Relaxed structures from a DFT study of SiGe (F-43m) with Cd on 3.12% of the Ge sites (7.3×10²⁰ cm⁻³); ordered alloy, periodic array of neutral dopants, at the undoped r2SCAN lattice

They can include metastable forms, forms that only their symmetry keeps from distorting, and reference structures, such as a clean host or a free molecule. Many lattices were held, and may come from another functional.

A doped cell (1 Cd, 31 Ge and 32 Si atoms), relaxed in r2SCAN on the undoped crystal's lattice:
64
Lattice="11.0936 0 0 0 11.0936 0 0 0 11.0936" pbc="T T T"
Cd 0 0 0
Ge 5.547 0 0
Ge 2.787 2.787 0.009
Ge 0 5.547 0
Ge 5.547 5.547 0
Ge 8.307 8.307 0.009
Si 1.443 1.443 1.443
Si 6.938 1.384 1.384
Si 4.172 4.172 1.388
Si 9.71 4.155 1.384
Si 1.384 6.938 1.384
Si 6.922 6.922 1.388
Si 4.155 9.71 1.384
Si 9.65 9.65 1.443
Ge 2.787 0.009 2.787
Ge 0.009 2.787 2.787
Ge 5.548 2.771 2.771
Ge 2.771 5.548 2.771
Ge 8.323 5.546 2.771
Ge 5.546 8.323 2.771
Ge 11.084 8.307 2.787
Ge 8.307 11.084 2.787
Si 4.172 1.388 4.172
Si 9.71 1.384 4.155
Si 1.388 4.172 4.172
Si 6.935 4.158 4.158
Si 4.158 6.935 4.158
Si 9.706 6.922 4.172
Si 1.384 9.71 4.155
Si 6.922 9.706 4.172
Ge 0 0 5.547
Ge 5.547 0 5.547
Ge 2.771 2.771 5.548
Ge 8.323 2.771 5.546
Ge 0 5.547 5.547
Ge 5.547 5.547 5.547
Ge 2.771 8.323 5.546
Ge 8.323 8.323 5.548
Si 1.384 1.384 6.938
Si 6.922 1.388 6.922
Si 4.158 4.158 6.935
Si 9.706 4.172 6.922
Si 1.388 6.922 6.922
Si 6.935 6.935 6.935
Si 4.172 9.706 6.922
Si 9.71 9.71 6.938
Ge 8.307 0.009 8.307
Ge 5.546 2.771 8.323
Ge 11.084 2.787 8.307
Ge 2.771 5.546 8.323
Ge 8.323 5.548 8.323
Ge 0.009 8.307 8.307
Ge 5.548 8.323 8.323
Ge 2.787 11.084 8.307
Si 4.155 1.384 9.71
Si 9.65 1.443 9.65
Si 1.384 4.155 9.71
Si 6.922 4.172 9.706
Si 4.172 6.922 9.706
Si 9.71 6.938 9.71
Si 1.443 9.65 9.65
Si 6.938 9.71 9.71
Ge 8.307 2.787 11.084
Ge 2.787 8.307 11.084
